First-principles data

Calculations on La8Bi5Te (I-4) with r²SCAN yield a mean atomic volume of 34 Å³/atom.

Measurements on O4SiZn2 (R-3) find a volume of 12.46 Å³/atom (diffraction). With r²SCAN, we obtain for O4SiZn2-II a mean atomic volume of 11 Å³/atom.

Calculations on cubic BiLa3O6 (Ia-3, no. 206) with r²SCAN yield a mean atomic volume of 18 Å³/atom.

With r²SCAN+rVV10, we obtain for tetragonal ordered InSb0.5P0.5 (I-42d, no. 122) a mean atomic volume of 30 Å³/atom.

Calculations on monoclinic C5Ti6 (C2/m, no. 12) with r²SCAN yield a mean atomic volume of 11 Å³/atom.

With r²SCAN, we obtain for tetragonal As2CuGd (P4/nmm, no. 129) a mean atomic volume of 19 Å³/atom.

With r²SCAN, we obtain for orthorhombic AcNi5Si3 (Cmcm, no. 63) a mean atomic volume of 14 Å³/atom.

Calculations on wurtzite-derived GeMgN2 with r²SCAN+rVV10 yield a mean atomic volume of 12 Å³/atom.

Calculations on rhombohedral AsNp2Rh3 (R-3m, no. 166) with r²SCAN yield a mean atomic volume of 18 Å³/atom.

With r²SCAN, we obtain for hexagonal MoN2Zn (P63mc, no. 186) a mean atomic volume of 10 Å³/atom.

With r²SCAN, we obtain for orthorhombic CoNi2 (Cmcm, no. 63) a mean atomic volume of 11 Å³/atom.